Calculated properties

According to r2SCAN+U, Cu2Ga4O7 (space group C2/m) has a V/N of 11 Å3/atom.
According to r2SCAN+rVV10, HgBeTe2 (space group P-4m2) has a heat of formation of -0.3 eV atom⁻¹.
According to the study of doping limits (r2SCAN, against HSE06's band edges), BaSm2PtO5 (space group P4/mbm) has an n-type Fermi-level pinning position below the conduction band edge of 1.70 eV, a p-type doping limit above the VBM of 0.35 eV and a min(n-type doping limit below CBM, p-type doping limit above VBM) of 0.35 eV.
At the the study of a defect in HSE06 (on r2SCAN's structures) level, F on O's site in BaHf(BO3)2 (space group R-3) shows a dopant donor ionisation energy from the conduction-band edge calculated with HSE06 of 1.66 eV, a defect acceptor charge transition level (CTL) relative to E_V from the HSE06 hybrid functional of 4.95 eV and a distance of the deepest charge transition level from the closer band edge, calculated with HSE06 of 1.66 eV.
According to r2SCAN+rVV10, BaSb2Te4 (space group R-3m) has a ρ of 5.91 g/cm³, a decomposition energy ΔE_d (compound minus competing phases) of 96 meV/atom and a cohesive energy of 3.13 eV atom⁻¹.
According to r2SCAN+rVV10, MoAlSi (space group Fdd2) has a bulk modulus B_0 of 193 GPa.
At the r2SCAN level, Mg5Pd4Sb4 (space group P-43m) shows a net magnetization of 0.0 μB/atom.
According to r2SCAN+rVV10, PbSnP4N8(011) surface (space group Pc) has a surface energy γ of 1.2 J/m2.
According to HSE06, Ca2Si3O8 (space group P2_1/c) has a heat of formation of -3.0 eV atom⁻¹.
According to HSE06, MoCd8As15 (space group P1) has a theoretical VBM–CBM gap of 0.7 eV.
At the r2SCAN+rVV10 level, CuAu-ordered copper aluminum disulfide shows a theoretical VBM–CBM gap of 2.0 eV. In experiments on CuAlS2 (I-42d), the band gap is 3.49 eV (300 K, optical).
According to r2SCAN, Sr7Si21N32 (space group Pm) has a heat of formation of -1.3 eV atom⁻¹.
According to r2SCAN, Ni3SnGe (space group P-6m2) has a bulk modulus B_0 of 162 GPa.
According to r2SCAN+rVV10, Cs8PdI6 (space group I4/mmm) has a ρ of 4.37 g/cm³, a decomposition energy ΔE_d (compound minus competing phases) of 49 meV/atom and a cohesive energy of 2.69 eV atom⁻¹.
According to r2SCAN, Zr3NbMoMnGe3(001) surface (space group Immm) has a surface energy γ of 1.6 J/m2.
At the r2SCAN level, B2O3 (boron oxide) (space group P1) shows a rigidity modulus of 10 GPa and a Young's modulus of 26 GPa. Measurements on B2O3 (amorphous) find a shear modulus of 6.9 GPa and a Young's modulus of 17.4 GPa (293 K).
According to r2SCAN, Sc3Hf6Ti3AsTe23 (space group P3) has a heat of formation of -1.0 eV atom⁻¹.
According to r2SCAN+rVV10, Si2C2H(01-17) surface (space group P3m1) (remark: may be polar) has a surface energy γ of 2.6 J/m2.
According to r2SCAN+rVV10, LiGdAg8Hg14B8Se32 (space group P-4) has a ρ of 7.09 g/cm³, a decomposition energy ΔE_d (compound minus competing phases) of 69 meV/atom and a cohesive energy of 3.04 eV atom⁻¹.
According to r2SCAN, BaCoGa6 (space group P4/mmm) has a V/N of 19 Å3/atom.
At the r2SCAN level, RbFe12Co14Ga4 (space group P3m1) shows a V/N of 13 Å3/atom.
According to r2SCAN, Ru3Al2Si (space group Cmmm) has a heat of formation of -0.8 eV atom⁻¹.
According to r2SCAN, Mg5Zn14AlO(OH)20F19(101) surface (space group P1) has a surface energy γ of 0.7 J/m2.
At the r2SCAN level, Sr16PaRuTa6O24N8 (space group P1) shows a ρ of 6.56 g/cm³, a decomposition energy ΔE_d (compound minus competing phases) of 94 meV/atom and a cohesive energy of 6.15 eV atom⁻¹.